Computed values

tetragonal SnSeS (P4/mbm), at the lattice parameters of PbSeS | HISS+SOC | calculated E_gap 0.00 eV; vs observed: SnSeS (alloy, P-3m1): band gap = 1.59 eV (nanostructure, diffuse reflectance)
rhombohedral Mg₃Y₄Sn (R3̄m) | WC | density of states within about 0.2 eV of the Fermi energy 0.788 states/eV per atom
monoclinic AlAu₇ (P2/m) | SevenNet-0 (machine-learned potential) | Voigt–Reuss–Hill shear modulus 5.91 GPa | modulus of elasticity (Hill average) 17.45 GPa | isotropic Poisson ratio (VRH) 0.478 | speed of sound (longitudinal, polycrystalline) 2.908 km/s | transverse sound velocity v_t of the polycrystalline aggregate 0.600 km/s | elastic Debye temperature θ_D 78.20 K
orthorhombic Ni₅CoPd₃Pt (Pmm2) | HSE06 hybrid DFT (remark: doubtful: the cell isn't fully relaxed) | density of states within about 0.2 eV of the Fermi energy 0.319 states/eV per atom | spin polarisation near the Fermi level -41.24 % | largest atomic spin magnetic moment 2.238 μ_B
trigonal In₄Al₂NAs₅ (P3m1), at 3 GPa | revM06 | calculated direct band gap 1.339 eV
RuP4 (C2221) | HSE06 hybrid DFT | a 5.109 Å | length of lattice vector b 10.56 Å | length of lattice vector c 5.661 Å | volumetric mass density 4.891 g/cm³ | ⟨d_NN⟩ 2.201 Å; vs observed: RuP4 (r (CdP4 type), P21/c): density = 4.86 g/cm³ (298 K, X-ray density)
NbIr (P4/mmm), +2% uniaxial strain along [001] | HSEsol | density of states within about 0.2 eV of the Fermi energy 0.617 states/eV per atom | average v_F 8.483 10⁵ m/s
BaPdBi2 (Cmcm) | DFT (PBEsol) (remark: without LO-TO splitting) | maximum zone-center phonon frequency (no LO-TO splitting) 155 cm-1
tetragonal Ti₂IrPtNi₂Ga₂ (P4̄m2) | HSE06 hybrid DFT | calculated E_gap 0.00 eV
orthorhombic TiNbRh₆Ga₄ (Cmmm) | r2SCAN meta-GGA | heat of formation -0.73 eV per atom
tetragonal Gd₂NBi (P4/nmm) | SevenNet-l3i5 (machine-learned potential) | stiffness matrix element C11 73.88 GPa | stiffness matrix element C12 119.3 GPa | stiffness matrix element C13 34.34 GPa | stiffness matrix element C33 126.1 GPa | stiffness matrix element C44 12.58 GPa
cubic LiNbIrIn (F4̄3m) | MVS | electron band mass 0.35 m_0
InGaP2 (P3m1), +3% biaxial strain in the (0001) plane | DFT (PBEsol) | energy difference ΔE with respect to the unstrained lattice 18.60 meV/atom | average in-plane normal stress (+ tensile, − compressive) 4.252 GPa
rhombohedral CS₁₄ (R3̄m), at 0.5 GPa | PBEsol+D3 | mean atomic volume 22.8 Å^3/atom; vs observed: CS14 (R-3m) at ambient pressure: volume = 25.30 Å³/atom (diffraction)
tetragonal VHfS₄ (I4̄) | DFT (PBEsol) | magnetization M 0.17 μB/atom
C18H14O2Se2 (P-1), +3% biaxial strain in the (001) plane, other dimensions held | AK13 (remark: doubtful) | electron band mass 2.19 m_0